HfAl2SrO6 (space group P4/mmm), under 6 GPa
functional: MACE-MPA-0 (machine-learned potential)
volume: 10.0 Å³ per atom

TaTiN2 (space group Imm2)
functional: PBE
density of states within about 0.2 eV of the Fermi level: 0.683 states/eV per atom
mean Fermi velocity: 2.412 10⁵ m/s

Cs2InGaSe4 (space group I-42m)
functional: MACE-MPA-0 (machine-learned potential)
bulk modulus: 20 GPa

CaFe2OS2 (space group Pmmn)
functional: SCAN
remark: doubtful: it includes the strain energy of another functional's geometry
energy of formation: -1.44 eV per atom

rocksalt InP
functional: r2SCAN
remark: without LO-TO splitting
top optical phonon: 155 cm⁻¹
experimental value: InP (F-43m): highest zone-centre phonon 304 cm⁻¹ (at room temperature, by Raman scattering, on a single crystal)

ZrHf3O8 (space group I-42m)
functional: PBE0@PBE
calculated smallest direct gap: 7.094 eV

HfZr3O8 (space group Cmmm), at 6 GPa
functional: optB88-vdW
remark: doubtful
hole mass (harmonic mean over directions): 0.721 m_e

CrFeCuGa (space group P4mm)
functional: PBE
lattice constant a: 2.922 Å
lattice constant c: 6.149 Å
density: 7.624 g/cm³
mean distance to the nearest neighbour: 2.533 Å
shortest distance from Ga to its first shell of neighbours: 2.513 Å
longest distance from Ga to its first shell of neighbours: 2.922 Å

Al2SnCuS5 (space group P3m1)
functional: PBE
density of states within about 0.2 eV of the Fermi level: 0.318 states/eV per atom

Ge7C (space group Amm2)
functional: r2SCAN
density: 5.129 g/cm³
mean distance to the nearest neighbour: 2.247 Å
lattice constant a: 3.819 Å
lattice constant b: 9.602 Å
lattice constant c: 9.191 Å
mean distance from the C site to its 4 nearest neighbours: 2.142 Å

GaPb4 (space group I4/mmm)
functional: PBE
lowest optical phonon at the zone centre (negative if imaginary): -78.38 cm⁻¹

W2Ta (space group Fmmm)
functional: PBEsol
density of states within about 0.2 eV of the Fermi level: 0.437 states/eV per atom
mean Fermi velocity: 7.795 10⁵ m/s